DFT results

Calculations on CrO8SiY2 (I-4, tetragonal) (in the unit cell of Y2SiMoO8) with RS-DDH yield a theoretical lowest direct bandgap of 2.576 eV.
Calculations on As2C2F12N2Te4 (P21/c, monoclinic) with HISS yield a theoretical lowest direct bandgap of 2.146 eV.
With optB88-vdW, we obtain for SSeW (P3m1, trigonal) a theoretical lowest direct bandgap of 0.942 eV. Measurements on SSeW (alloy, P63/mmc) find an optical gap of 1.77 eV (1 layer, micro-photoluminescence peak).
Calculations on H2OSe (Pca21, orthorhombic) (at 6 GPa) with rev-vdW-DF2 yield a theoretical lowest direct bandgap of 1.738 eV.
With DD-r2SCANH, we obtain for AlGa4N8ScY2 (Amm2, orthorhombic) (-2% axial strain in the [001] direction) a theoretical lowest direct bandgap of 3.223 eV and a median energy of optical transitions of 7.660 eV.
Calculations on AlCo2Fe4Hf4In3Rh2 (Fmm2, orthorhombic) with HSE06 (remark: doubtful) yield a theoretical lowest direct bandgap of 0.627 eV.
Calculations on CH3N3O2Se (P-1, triclinic) with HSE06+D3(BJ) yield a theoretical lowest direct bandgap of 5.049 eV.
Calculations on CsKSeF6 (P312) with DD-RSH-CAM yield a theoretical lowest direct bandgap of 8.981 eV and a median energy of optical transitions of 15.39 eV.
With HSE06, we obtain for MgGeF6 (P-31c) a theoretical lowest direct bandgap of 8.523 eV and a median energy of optical transitions of 17.97 eV.
Calculations on As2O6Ra (P-31m, trigonal) (+1.6% axial strain in the [1-100] direction) with HSE06 yield a theoretical lowest direct bandgap of 5.378 eV, a strain energy of 2.131 meV per atom and a uniaxial stress σ (positive in tension) of 3.179 GPa.
With evGW0@r2SCAN, we obtain for MgSb4Sr4Zn (Cm, monoclinic) ((001)-plane biaxial strain: +0.75%) a theoretical lowest direct bandgap of 1.478 eV.
With r2SCAN, we obtain for O4Pb3 (Pbam, orthorhombic) ((001)-plane biaxial strain: +0.5%) a theoretical lowest direct bandgap of 1.900 eV.
Calculations on F6GaH6InN2 (Cm, monoclinic) ((001)-plane biaxial strain: -2%) with r2SCAN yield a theoretical lowest direct bandgap of 5.641 eV.
With r2SCAN0, we obtain for AsNaSn (P63mc, hexagonal) a theoretical lowest direct bandgap of 1.824 eV. Experimentally, it has a smallest direct gap of 0.76 eV (powder, diffuse reflectance).
Calculations on As7B3Ga4 (R3m, rhombohedral) ((0001)-plane biaxial strain: +1%) with LDA yield a theoretical lowest direct bandgap of 0.239 eV.
With evGW@r2SCAN, we obtain for CdLa2O6Pt (R-3, rhombohedral) (-2.4% axial strain in the [1-100] direction) a theoretical lowest direct bandgap of 4.051 eV.